With r2SCAN+D3(BJ)+SOC, we obtain for W3Mo2Ge2Si8 in C2/m a near-Fermi-level density of states (DOS, window half-width ≈ 0.4 eV) of 0.109 states/eV per atom.
With GGA-PBEsol, we obtain for the (001) facet of Ba2VS4 in I4/mmm, #139 (15.6 Å film) a net magnetic moment μ of 0.10 μB per atom.
With GGA-PBEsol, we obtain for a nickel-on-aluminum substitution (Ni_Al) in Ag7Al in P4/mmm, #123 (1 in 4) a near-Fermi-level density of states (DOS, window half-width ≈ 0.4 eV) of 0.345 states/eV per atom.
With GGA-PBEsol, we obtain for an aluminum-on-zinc substitution (Al_Zn) (site 1 of 2) in MgCdZn4O6 in P3, #143 (1 in 12) a substitutional energy of -3.07 eV.
Calculations on the (110) facet of Cs5HBr4 in I4/mmm, #139 (10.7 Å film) with HSE yield an ionization potential of 4.28 eV.
Calculations on the (11-20) surface of MgCd2Se3 in P-3m1 (7.9 Å film) with N12-SX yield a calculated minimum direct band gap of 1.185 eV.
With SevenNet-l3i5 (machine-learned potential), we obtain for Pb4Hf3TiO12 in Pm, #6 a heat of formation of -2.51 eV per atom.
With revTPSS, we obtain for pyrochlore Lu2Ti2O7 a calculated band gap of 2.53 eV.
With GGA-PBEsol, we obtain for NbAu2 in Cmcm, #63 a near-Fermi-level density of states (DOS, window half-width ≈ 0.2 eV) of 0.568 states/eV per atom, a Hill shear modulus of 65.15 GPa, a Hill-averaged Young's modulus of 176.2 GPa, a VRH Poisson's ratio of 0.353, a polycrystalline longitudinal elastic wave velocity v_l of 4.240 km s⁻¹ and a v_t (polycrystal) of 2.023 km s⁻¹.
With GGA-PBEsol, we obtain for a zirconium-on-lanthanum substitution (Zr_La) (next to 1 Ag and 2 Rh) in La8Rh5Ag in I-4, #82 (1 in 16) (remark: doubtful) a substitutional energy of 0.56 eV.
Calculations on BaLa2SnO6 in P21/c, #14 with HSE yield a heat of formation of -2.79 eV per atom.
Calculations on a neutral vacancy on the selenium sublattice (V_Se) (site 3 of 3) in Ba2Se3S in P1, #1 (36-atom cell) with PBE0 yield a calculated widest band gap in the vicinity of the Fermi level of 2.653 eV and a calculated energy of the lowest unoccupied state relative to the highest occupied state of 2.653 eV.
Calculations on the (010) facet of YAsS in Pnma, #62 (3.8 Å film) with GGA-PBEsol yield an ionization potential of 5.16 eV.
Calculations on a freestanding sheet of VNi2Te3 in P21/m, #11 (1 layer) with HSE06+D3(BJ) yield a near-Fermi-level density of states (DOS, window half-width ≈ 0.2 eV) of 0.291 states/eV per atom.
Calculations on a neutral vacancy on the barium sublattice (V_Ba) in BaPdP in P-6m2, #187 (24-atom cell) with r²SCAN (remark: doubtful) yield a near-Fermi-level density of states (DOS, window half-width ≈ 0.4 eV) of 0.670 states/eV per atom.
Calculations on a vanadium-on-calcium substitution in Ca2SnO4 in Pbam, #55 (1 in 8) with r²SCAN yield a substitutional energy of 2.86 eV.
Calculations on a freestanding sheet of Sn5Ge3O8 in Pmm2, #25 (1 layer) with rev-vdW-DF2 yield a calculated minimum direct band gap of 1.602 eV.
With GGA-PBEsol, we obtain for the (110) surface of MgO2 in Pa-3 (3.4 Å film) a calculated band gap of 2.98 eV. In experiments on MgO2 (Pa-3), the optical gap is 4.41 eV (nanostructure, UV-Vis absorption).
With r²SCAN, we obtain for Co substituting for Cu in YCuBC in P4/nmm (1 in 8) a near-Fermi-level density of states (DOS, window half-width ≈ 0.4 eV) of 0.297 states/eV per atom.
Calculations on the (110) facet of NbNi in P4/mmm, #123 (7.6 Å film) with r²SCAN yield a near-Fermi-level density of states (DOS, window half-width ≈ 0.2 eV) of 1.317 states/eV per atom.
Calculations on a cobalt-on-iron substitution (Co_Fe) in Ba3NbFe2O9 in P-3m1, #164 (1 in 4) with GGA-PBEsol yield a substitutional energy of 1.07 eV.
Calculations on the (10-11) facet of Cu3Si2 in R-3m, #166 (4.6 Å film) with r²SCAN yield a WF of 4.31 eV.
With GGA-PBEsol, we obtain for the (010) surface of TaNbNi2Al4 in Cm (5.6 Å film) a near-Fermi-level density of states (DOS, window half-width ≈ 0.2 eV) of 0.820 states/eV per atom.
Calculations on a neutral vacancy on the germanium sublattice (V_Ge) (site 2 of 2) in Ge3SiC4 in P-6m2, #187 (32-atom cell) with HSE06+D3(BJ) (remark: doubtful: the moment doesn't fit the electron count, so bands are partly filled on this k-mesh) yield a calculated widest band gap in the vicinity of the Fermi level of 0.561 eV, a calculated energy of the lowest unoccupied state relative to the highest occupied state of 0.000 eV, a net magnetic moment of the simulation cell (spin only) of 1.5 Bohr magnetons and a maximum local spin moment of 0.382 Bohr magnetons.